1. Zr2CoNiSi2 (R-3m): AM05 electronic density of states near the Fermi level (within about 0.2 eV) 0.795 states/eV per atom
2. orthorhombic BaHg2 (No. 74): BLYP (remark: doubtful: it relaxed to a cell whose proportions differ from the given one's by over 8%) V/N 33.0 Å3/atom
3. trigonal Rh5Co7 (No. 156): DFT (LDA) electronic density of states near the Fermi level (within about 0.4 eV) 1.232 states/eV per atom, spin polarization ratio near the Fermi energy -10.13 %, maximum spin magnetic moment on a single atom 1.881 μB
4. stannite Cu2CdSnS4 (I-42m), +1% uniaxial strain along [110], other dimensions held: SCAN0 calculated electronic band gap 1.99 eV [expt.: unstrained Cu2CdSnS4 (stannite, I-42m): band gap = 1.24 eV (300 K, direct, average or recommended value)]
5. zircon-type hafnium orthosilicate, (001) plane strained biaxially by +0.5%: hybrid DFT (HSE06) strain along the (001) plane normal -0.300 %
6. triclinic C6H22Cl4N2Sn (No. 2): mBEEF (remark: doubtful: it includes the strain energy of another functional's geometry) ΔEf -0.38 eV/atom
7. orthorhombic vanadium monocarbide (VC) (No. 63): hybrid DFT (HSE06) calculated electronic band gap 0.00 eV [expt.: VC (NaCl type, Fm-3m): band gap = 0 eV (a metal, no gap)]
8. tetragonal Sr4CuAuAs2 (No. 107): WC (remark: doubtful: it includes the strain energy of another functional's geometry) ΔEf -0.74 eV/atom
9. monoclinic C4H10N2S4 (No. 14): DFT (LDA) direction-averaged hole mass mh (harmonic mean) 1.307 m_e
10. L12 Pt3Sn (No. 221), -2% axial strain in the [111] direction: HSE12s electronic density of states near the Fermi level (within about 0.2 eV) 0.227 states/eV per atom, ⟨vF⟩ 3.938 10⁵ m/s, energy relative to the unstrained structure 5.119 meV/atom, uniaxial stress (tension positive) -5.047 GPa
11. BaSrZr2O6 (Imm2): DFT (PBEsol) V/N 14.2 Å3/atom
12. tetragonal Sr2B2SiO7 (No. 113): SCAN me* 0.56 m_e
13. tetragonal FePd2Ni5 (No. 139), 6 GPa: r²SCAN+rVV10 V/N 11.5 Å3/atom
14. tetragonal CrGa (No. 119): DFT (PBEsol) net magnetization 0.00 μ_B/atom
15. triclinic C18H10S4 (No. 2), 2 GPa: r²SCAN+D3(BJ) (remark: doubtful) direction-averaged hole mass mh (harmonic mean) 1.058 m_e
16. NaNbTe2 (P-6m2): hybrid DFT (HSE06) me* 0.43 m_e
17. tetragonal Sc2CoAl4Ge2 (No. 139), biaxially strained by -3.6% in the (100) plane, cell otherwise fixed: DFT (PBEsol) electronic density of states near the Fermi level (within about 0.2 eV) 0.268 states/eV per atom, energy relative to the unstrained structure 38.90 meV/atom, average in-plane stress (σxx + σyy)/2 (tensile > 0) -11.43 GPa
18. Ba3SiS4O (R3m), at 0.5 GPa: hybrid DFT (HSE06) calculated direct gap Eg,dir 3.901 eV
19. orthorhombic CFN (No. 59), 1.5 GPa: TASK direction-averaged hole mass mh (harmonic mean) 2.058 m_e
20. rhombohedral Au2AlGaO4 (No. 166): DFT (r2SCAN) ΔEf -1.70 eV/atom
21. Mg2Sn5S5Se2 (R3m), on the lattice of Mg2Pb5S5Se2: DFT (r2SCAN) avg. NN distance rNN 2.887 Å, average nearest-neighbor distance at the 6-coordinate Sn site 2.966 Å
22. tetragonal Zr5Te4 (No. 87), biaxially strained by -4.5% in the (001) plane, cell otherwise fixed: DFT (r2SCAN) avg. NN distance rNN 2.882 Å, minimum distance from Zr to its nearest neighbors 2.864 Å, largest Zr–ligand distance in the first coordination shell 3.092 Å
23. cubic ZrAl6 (No. 225): hybrid DFT (HSE06) V/N 18.6 Å3/atom
24. triclinic C6H11NO5 (No. 1), +1% axial strain in the [010] direction: r²SCAN+D3(BJ) cell length a 5.377 Å, cell parameter along the b axis 5.847 Å, c-axis lattice parameter 6.496 Å, volumetric mass density 1.608 g/cm³, avg. NN distance rNN 1.078 Å, minimum distance from N to its nearest neighbors 1.035 Å
25. monoclinic PtPd3P (No. 12), (001) plane strained biaxially by -1%: PET-MAD-S 1.6 (machine-learned potential) energy relative to the unstrained structure 3.022 meV/atom, average in-plane stress (σxx + σyy)/2 (tensile > 0) -3.207 GPa
26. cubic dicobalt silicide (Co2Si) (No. 225): DFT (PBEsol) V/N 11.8 Å3/atom [expt.: Co2Si (Pnma): volume = 10.89 Å³/atom (diffraction)]
27. Hf3ZrC2 (Pm), +1% uniaxial strain along [010]: WC electronic density of states near the Fermi level (within about 0.2 eV) 0.554 states/eV per atom
28. rhombohedral Hg2Zn3Se4Te (No. 160): hybrid DFT (HSE06) V/N 26.8 Å3/atom
29. cubic Nb6GaGe (No. 200): N12 V/N 16.8 Å3/atom
30. hexagonal chromium disilicide, -0.5% axial strain in the [0001] direction: SevenNet-l3i5 (machine-learned potential) V/N 11.9 Å3/atom [expt.: unstrained CrSi2 (P6422): volume = 12.02 Å³/atom (diffraction)]
31. Sr2WO4 (I4/mmm), +3% biaxial strain in the (100) plane, other dimensions held: MACE-MPA-0 (machine-learned potential) energy relative to the unstrained structure 19.91 meV/atom, average in-plane stress (σxx + σyy)/2 (tensile > 0) 6.587 GPa
32. monoclinic Mg2HgZnS4 (No. 8), (010) plane strained biaxially by -3%: PET-OMat-S (machine-learned potential) energy relative to the unstrained structure 12.32 meV/atom, average in-plane stress (σxx + σyy)/2 (tensile > 0) -2.788 GPa